First-principles data

compound & symmetry & system & method & remark & average volume per atom [Å^3/atom] & measured \\
\hline
ordered Ta$_{0.6}$Nb$_{0.4}$N & Amm2, #38 & (001) biaxial strain, ε = -0.5% & DFT-PBEsol & - & 10.6 & - \\
PbHgO$_3$ & Cmcm, #63 & - & DFT-PBEsol & - & 14.2 & - \\
trigonal tellurium & - & [11$\bar{2}$0] axis strained uniaxially by +2% & PBE+D3 & - & 34.1 & unstrained Te (P3121): volume 33.94 Å³/atom (diffraction) \\
ordered W$_{0.5}$Mo$_{0.5}$S$_2$ & P$\bar{3}$m1, #164 & - & GFN1-xTB (tight binding) & doubtful: it relaxed to a cell whose proportions differ from the given one's by over 8% & 17.3 & - \\